Calculated properties

We ran GGA-PBE on rhombohedral perovskite KNbO3 (+0.5% [11-20] uniaxial strain) and found that its cell volume per atom is 13.4 A^3/atom. As measured, unstrained KNbO3 (P4mm) has a volume of 12.98 Å³/atom (diffraction).

When hcp Cu is calculated with SCAN, the cell volume per atom is 11.4 A^3/atom. In the lab, Cu (Fm-3m) shows a volume of 11.81 Å³/atom (diffraction).

When SnSiO4 in P2 is calculated with PBE0@PBE, the calculated band-gap energy is 4.73 eV.

When WPBr in P-6m2, no. 187 is calculated with r2SCAN+rVV10, the D(E) averaged from about 0.2 eV below to about 0.2 eV above EF is 0.831 states/eV per atom.

When L12 TaCo3 in Pm-3m, no. 221 (under 4.5 GPa pressure) is calculated with GGA-PBE, the cell volume per atom is 11.9 A^3/atom. In experiments on TaCo3 (Pm-3m) at ambient pressure, the volume is 12.36 Å³/atom (diffraction).

We ran GGA-PBEsol on W2C in Pnnm, no. 58 and found that its E_f is -0.08 eV atom⁻¹. In experiments on W2C (P-3m1), the formation enthalpy is -26.4 kJ/mol (298 K).

When InGaP2 in P3m1 (+5.4% shear strain between [1-100] and [11-20]) is calculated with GGA-PBEsol (remark: without LO-TO splitting), the highest-frequency Γ mode without LO–TO splitting is 352 cm-1. In the lab, unstrained InGaP2 (alloy, F-43m) shows a highest zone-centre phonon of 372 cm⁻¹ (infrared transmission).

We ran PBE+D3(BJ) on TaTiS2Se2 in P-6m2, no. 187 and found that its D(E) averaged from about 0.2 eV below to about 0.2 eV above EF is 0.482 states/eV per atom.

When Ru4PbSi3 in R3, no. 146 is calculated with MACE-MPA-0 (machine-learned potential), the G_VRH is 72.96 GPa, the E_Hill is 188.6 GPa, the C11 is 292.1 GPa, the C12 is 127.5 GPa, the C13 is 92.49 GPa and the C33 is 195.7 GPa.

We ran GGA-PBE on HfSnS3Se in P3m1, no. 156 and found that its calculated minimum direct band gap is 1.165 eV.

When SnZnSi2O6 in C2/c, no. 15 ((100) in-plane biaxial strain of +2.25%, no out-of-plane cell relaxation) is calculated with r²SCAN, the electron band mass is 1.13 m_0.

We ran WC on hexagonal La2O3 ((0001)-plane biaxial strain: -3%) and found that its electron band mass is 1.21 m_0.

We ran GGA-PBEsol on PtNi2Fe3 in P3m1, no. 156 and found that its net magnetic moment μ is 1.62 μ_B/atom.

When YNi9Cd2 in P63/mmc is calculated with GGA-PBE, the net magnetic moment μ is 0.26 μ_B/atom.

We ran GGA-PBEsol on GeOSe in P213, no. 198 (remark: doubtful) and found that its D(E) averaged from about 0.4 eV below to about 0.4 eV above EF is 0.107 states/eV per atom.

We ran GGA-PBEsol on SrZnOsO4 in I4mm (at 3 GPa) and found that its cell volume per atom is 12.6 A^3/atom.

When Hg2CuTi-type Mn2CoGe (uniaxial [001] strain of +1%, laterally clamped) is calculated with GGA-PBEsol (remark: doubtful), the D(E) averaged from about 0.2 eV below to about 0.2 eV above EF is 0.839 states/eV per atom, the Fermi velocity averaged over the Fermi surface is 1.228 10⁵ m/s, the degree of spin polarisation around EF is 96.58 %, the largest on-site spin moment is 2.677 μ_B, the elastic strain energy is 0.849 meV per atom and the stress along the uniaxial loading direction (positive for tension) is 2.702 GPa.

We ran HSEsol on InAlN2 in P3m1, no. 156 ((0001)-plane biaxial strain: -2%) and found that its calculated minimum direct band gap is 1.821 eV. Experimentally, Al0.5In0.5N (alloy, wurtzite, P63mc) has an optical gap of 2.56 eV (film, sputtered on sapphire, degenerate n-type 10^20-10^21 cm-3, Burstein-Moss shifted).

We ran PBE+U on Cs2VW5O18 in Cmmm and found that its calculated gap between occupied and unoccupied bands at the sampled k-points (may overestimate the band gap, reported as 0 below 0.1 eV) is 0.61 eV.

We ran r²SCAN on TiTaSiGe in Pmmn, no. 59 ((100)-plane biaxial strain: +2.4%) and found that its calculated band-gap energy is 0.00 eV.

We ran PET-OMAD-S (machine-learned potential) on SrHf5 in P2/m, no. 10 (uniaxial [010] strain of +2.25%, laterally clamped) and found that its elastic strain energy is 4.407 meV per atom and its stress along the uniaxial loading direction (positive for tension) is 2.591 GPa.

We ran HSE06@PBE on an ultrathin sheet of CaSnO2 (ε_biax = +1.6% in plane) and found that its EA is 1.86 eV.

We ran SevenNet-0 (machine-learned potential) on HfSiC2 in Cm, no. 8 and found that its bulk modulus B0 is 185 GPa.

When cubic perovskite CsCdF3 in Pm-3m is calculated with GGA-PBE, the lattice parameter a is 4.559 Å, the crystallographic density Dx is 5.299 g/cm³, the mean distance to the closest neighbouring atom is 2.468 Å, the shortest bond length from Cd to its first coordination sphere is 2.279 Å and the maximum first-shell Cd–neighbour separation r_max is 2.279 Å. Measurements on it find a = 4.467 Å (cubic perovskite, 300 K, synchrotron powder x-ray diffraction) and a density of 5.639 g/cm³ (perovskite (cubic), 298 K, X-ray).

When Ni2GeSi in Pmm2 (+1.6% uniaxial strain along [100]) is calculated with DFT-LDA, the D(E) averaged from about 0.2 eV below to about 0.2 eV above EF is 0.289 states/eV per atom, the Fermi velocity averaged over the Fermi surface is 5.962 10⁵ m/s, the elastic strain energy is 0.523 meV per atom and the stress along the uniaxial loading direction (positive for tension) is 0.877 GPa.

When rock-salt LaSe in Fm-3m is calculated with r²SCAN, the cell volume per atom is 28.4 A^3/atom. As measured, it has a volume of 27.60 Å³/atom (diffraction).

We ran WC on μ-Mo6Co7 ((0001)-plane biaxial strain: +0.8%) and found that its net magnetic moment μ is 0.14 μ_B/atom.

We ran GGA-PBEsol on H12CrAs4Cl2I in C2/m, no. 12 and found that its cell volume per atom is 19.1 A^3/atom.

When VOF in R-3m, no. 166 is calculated with DFT-LDA, the cell volume per atom is 9.1 A^3/atom.

When NaCl-type LaN ((001)-plane biaxial strain: +1%) is calculated with MACE-MPA-0 (machine-learned potential), the cell volume per atom is 18.8 A^3/atom. In experiments on unstrained LaN (Fm-3m), the volume is 18.30 Å³/atom (diffraction).

We ran MACE-MPA-0 (machine-learned potential) on BiRuO3 in R3c, no. 161 ((0001)-plane biaxial strain: -1.6%) and found that its cell volume per atom is 12.7 A^3/atom.

We ran GGA-PBE on quartz (SiO2) in P3221, no. 154 (+1% [1-100] uniaxial strain) and found that its calculated minimum direct band gap is 5.952 eV. Experiment gives unstrained SiO2 (P42/mnm) an optical gap of 8.75 eV (single crystal, 290 K, optical absorption threshold).